Calculated properties

When YIn2AlN4 (Cmmm) is calculated with r2SCAN (remark: without LO-TO splitting), the ω_max(Γ) is 618 cm-1.

When ScZrCu₂ (P4mm) is calculated with MACE-MPA-0 (machine-learned potential) (remark: without LO-TO splitting), the ω_max(Γ) is 194 cm-1.

We ran LDA on Ge₂SnS₂Se (P3m1) (remark: without LO-TO splitting) and found that its ω_max(Γ) is 255 cm-1.

When CaSnTe2 (P4/mmm) is calculated with LDA (remark: without LO-TO splitting), the ω_max(Γ) is 180 cm-1.

When CaPdF₆ (Fm-3m) (+3% biaxial strain parallel to (111)) is calculated with r2SCAN+D3(BJ) (remark: without LO-TO splitting), the ω_max(Γ) is 629 cm-1.

We ran PET-MAD-S 1.6 (machine-learned potential) on ordered Sc₀.₆₂₅Al₀.₃₇₅N (P4mm) (remark: without LO-TO splitting) and found that its ω_max(Γ) is 798 cm-1.

We ran HSE06 on Tl2Na2TiTe4 (C222) (remark: without LO-TO splitting) and found that its ω_max(Γ) is 293 cm-1.

We ran r2SCAN on Sn4SiGe5 (R3m) (remark: without LO-TO splitting) and found that its ω_max(Γ) is 365 cm-1.

We ran HSE06 on ZrInZn2 (P4/mmm) (remark: without LO-TO splitting) and found that its ω_max(Γ) is 216 cm-1.

We ran SevenNet-l3i5 (machine-learned potential) on CoNiAgIr (Pmm2) ([010] axis strained uniaxially by +1%) (remark: without LO-TO splitting) and found that its ω_max(Γ) is 260 cm-1.

When ZrMnCoGe (F-43m) (-3% biaxial strain parallel to (001)) is calculated with r2SCAN (remark: without LO-TO splitting), the ω_max(Γ) is 284 cm-1.

We ran PBEsol on Rb₄Li₂BiSb (Amm2) ([001] axis strained uniaxially by +1.5%) (remark: without LO-TO splitting) and found that its ω_max(Γ) is 416 cm-1.

We ran HSE06 on YNi₂In (R-3m) (remark: without LO-TO splitting) and found that its ω_max(Γ) is 211 cm-1.

When TiNiCoAl (F-43m) (at 8 GPa) is calculated with BEEF-vdW (remark: without LO-TO splitting), the ω_max(Γ) is 350 cm-1.

When SiO₂ (P6₃22) is calculated with Vashishta (force field) (remark: without LO-TO splitting), the ω_max(Γ) is 584 cm-1. In experiments on SiO2 (rutile (stishovite), P42/mnm), the highest zone-centre phonon is 967 cm⁻¹ (Raman scattering).

We ran HSE06 on Mo2Cr3Fe (R-3m) (+1.5% uniaxial strain along [11-20]) (remark: without LO-TO splitting) and found that its ω_max(Γ) is 356 cm-1.

When RuPt₅ (Cmmm) is calculated with r2SCAN (remark: without LO-TO splitting), the ω_max(Γ) is 194 cm-1.

When AlP (P4₂/mnm) (-3% biaxial strain parallel to (100)) is calculated with r2SCAN (remark: without LO-TO splitting), the ω_max(Γ) is 482 cm-1.

We ran LDA on AuAlI₄ (I-4) (remark: without LO-TO splitting) and found that its ω_max(Γ) is 330 cm-1.

We ran PBEsol on MnCu₅ (Cmmm) (remark: without LO-TO splitting) and found that its ω_max(Γ) is 261 cm-1.

When hexagonal close-packed Ir (+3.6% biaxial strain parallel to (11-20), zero out-of-plane strain) is calculated with PET-OMat-S (machine-learned potential) (remark: without LO-TO splitting), the ω_max(Γ) is 157 cm-1.

When Tl₃In₂Cl₂Br₃ (Cm) (+2.4% biaxial strain parallel to (001)) is calculated with r2SCAN (remark: without LO-TO splitting), the ω_max(Γ) is 121 cm-1.

When MgTiGa₂ (P4/mmm) is calculated with PET-OMAD-S (machine-learned potential) (remark: without LO-TO splitting), the ω_max(Γ) is 312 cm-1.

We ran PBEsol on W3Mo5 (P4mm) (remark: without LO-TO splitting) and found that its ω_max(Γ) is 250 cm-1.